Simulation summary

At the HISS level, rhombohedral Al4 Mn1 Ni2 (R-3m) shows an average DOS within approximately ±0.2 eV of the Fermi level of 0.200 states/eV per atom, a spin polarization near the Fermi level of 37.02 % and a largest local magnetic moment (spin contribution) of 3.877 μB.
According to DFT-r2SCAN, tetragonal C3 Ta2 Zr1 (I4/mmm) (+2.4% uniaxial strain parallel to [100]) has a mean atomic volume of 11.9 Å3/atom.
At the DFT-HSE06 level, cubic Au2 Ga1 (Fm-3m) shows an average DOS within approximately ±0.2 eV of the Fermi level of 0.307 states/eV per atom and an average Fermi velocity of 14.59 10⁵ m/s.
According to DFT-r2SCAN, HfWZr2Si4 (Pmm2) has an average DOS within approximately ±0.2 eV of the Fermi level of 0.460 states/eV per atom.
At the r2SCAN+D4 level, trigonal In6 S3 Se2 Te1 (P3m1) shows a mean atomic volume of 29.1 Å3/atom.
According to vdW-DF2, YMn2Co2 (I4/mmm) (remark: doubtful) has an average DOS within approximately ±0.4 eV of the Fermi level of 0.980 states/eV per atom and a largest local magnetic moment (spin contribution) of 2.850 μB.
According to SCAN0, In2ZrCl6 (P-31m) (at 4.5 GPa) has a calculated direct gap Eg,dir of 2.904 eV.
According to AM05, hexagonal Bi1 F3 (P6₃/mmc) has an electron effective mass of 2.09 m_e.
According to vdW-DF3-opt2, tetragonal Nb1 Ru4 Ta3 (I4/mmm) has an average DOS within approximately ±0.2 eV of the Fermi level of 0.839 states/eV per atom.
At the DFT-PBEsol level, cubic B1 In2 Pd6 (Fm-3m) shows a density ρ of 10.93 g/cm3, a mean nearest-neighbor separation of 2.247 Å, a lattice parameter a of 8.113 Å and an average In-site bond length (12 nearest neighbors) of 2.869 Å.
According to DFT-PBEsol, hexagonal Fe3 Sb1 W2 (P6₃/mmc) has an E_f of 0.14 eV per atom.
At the DFT-r2SCAN level, rhombohedral Ag1 As2 Rb5 (R-3m) shows a θD^el of 131.8 K.
At the SevenNet-l3i5 (machine-learned potential) level, tetragonal Ni1 Pt2 Sn1 (P4/mmm) shows an isotropic shear modulus μ (Hill approximation) of 50.60 GPa, a Young's modulus (Voigt–Reuss–Hill average) of 138.9 GPa, an elastic stiffness coefficient c11 of 238.4 GPa, an elastic stiffness coefficient c12 of 152.2 GPa, an elastic stiffness coefficient c13 of 146.7 GPa and an elastic stiffness coefficient c33 of 260.6 GPa.
According to r2SCAN+D3(BJ), In2AlTeSe2 (Cm) (-2% biaxial strain in the (001) plane) has a mean atomic volume of 29.2 Å3/atom.
At the PET-OMAD-S+D3(BJ) (machine-learned potential) level, triclinic C₆H₆N₄O₂ (P-1) shows a mean atomic volume of 8.8 Å3/atom. Experimentally, C6H6N4O2 (P-1) has a volume of 9.31 Å³/atom (153 K, diffraction).
According to DFT-PBEsol, tetragonal Ca1 Ni1 O2 (P4/mmm) has a mean atomic volume of 11.1 Å3/atom.
At the PBEsol+SOC level, tetragonal Ge2 Rh2 U1 (P4/nmm) (remark: not the ground state; doubtful) shows a total magnetic moment per atom of 0.23 Bohr magnetons per atom.
According to DFT-PBEsol, Nb5MoSn2 (P-4m2) has a mean atomic volume of 17.8 Å3/atom.
According to DFT-r2SCAN, beta′-TiCu₄ (ε_biax = +3% in the (001) plane) has a lattice parameter a of 5.979 Å, a c-axis length of 3.491 Å, a density ρ of 8.038 g/cm3, a mean nearest-neighbor separation of 2.566 Å, a shortest Ti–neighbor distance in the first coordination shell of 2.592 Å and a longest Ti bond length in the first coordination shell of 2.649 Å. Experimentally, unstrained TiCu4 (α, D1a, MoNi4 type, I4/m) has a = 5.84, c = 3.62 Å.
At the PET-OMAD-S (machine-learned potential) level, Cs4CuHgAs2 (C2/m) (remark: without LO-TO splitting) shows a top zone-centre optical mode of 247 cm⁻¹.
At the PET-OMat-S (machine-learned potential) level, cubic H6 Li1 Na2 V1 (Fm-3m) (remark: without LO-TO splitting) shows a top zone-centre optical mode of 1626 cm⁻¹.
At the DFT-r2SCAN level, In3PAs2 (P-3m1) shows an elastic stiffness coefficient c44 of 43.27 GPa, a polycrystalline Poisson's ratio ν (Hill average) of 0.303, an aggregate compressional wave velocity VP of 4.326 km/s, a S-wave velocity of the polycrystalline material of 2.301 km/s and a θD^el of 272.3 K.
At the DFT-r2SCAN level, monoclinic Cu1 Sn1 Te3 Tl1 (P2₁/m) shows a calculated band-gap energy of 0.00 eV.
According to DFT-r2SCAN, tetragonal V4 W1 (I4/m) (ε_biax = +2% in the (001) plane) has an average DOS within approximately ±0.2 eV of the Fermi level of 1.391 states/eV per atom, a strain energy of 11.32 meV per atom and a mean in-plane stress (negative in compression) of 6.051 GPa.